| Formula | Symmetry | Method | Remark | Compression modulus [GPa] | measured |
|---|---|---|---|---|---|
| NaBrO3 | P213 | optB88-vdW | - | 34 | bulk modulus 30.8 GPa (298 K, adiabatic) |
| η-TiNi<sub>3</sub> | - | B3LYP | - | 193 | - |
| garnet-type Co<sub>3</sub>Al<sub>2</sub>Si<sub>3</sub>O<sub>12</sub> | - | r2SCAN0 | - | 198 | - |
| TiOCl | #59 | PBE+D3, Reuss's bound, as under hydrostatic pressure | - | 28 | bulk modulus 31 GPa (orthorhombic layered oxyhalide, ambient-pressure phase, 300 K, synchrotron x-ray powder diffraction) |
| antifluorite Na2S | Fm-3m | SCAN | - | 33 | bulk modulus 49.4 GPa (antifluorite) |
| NbSe<sub>3</sub> | #11 | PBE+D3 | - | 51 | - |
| wolframite-type MgWO<sub>4</sub> | #13 | vdW-DF2, under hydrostatic pressure | - | 129 | bulk modulus 144 GPa (single crystal, high-pressure single-crystal diffraction of Macavei and Schulz) |
| Cs<sub>2</sub>AgBiBr<sub>6</sub> double perovskite | - | vdW-DF3-opt2 | - | 27 | bulk modulus 27.3 GPa |
| PbBrF | #129 | r2SCAN+rVV10 | - | 49 | - |
| B2 TmZn | - | OFR2 | - | 76 | bulk modulus 70.7 GPa (300 K) |
| monticellite (CaMgSiO4) | Pnma | rVV10 | - | 105 | bulk modulus 113 GPa (monticellite, single crystal, pressure derivative assumed 4, static compression XRD) |
| coulsonite (FeV<sub>2</sub>O<sub>4</sub>) | - | HSE06+D3 | D3 may have made this false | 182 | - |